{"formula": "Al2SbBi", "sg": "I-42d", "case": "lattice fixed to that of Ga2SbBi", "xc": "PBEsol", "computed energy gap [eV]": 0.7}
{"formula": "TaPt2", "sg": "Cmcm", "case": "-0.75% [100] uniaxial strain", "xc": "OFR2", "cell volume per atom [Å³ per atom]": 16, "expt.": "unstrained TaPt2 (Cmcm): volume 15.90 Å³/atom (diffraction)"}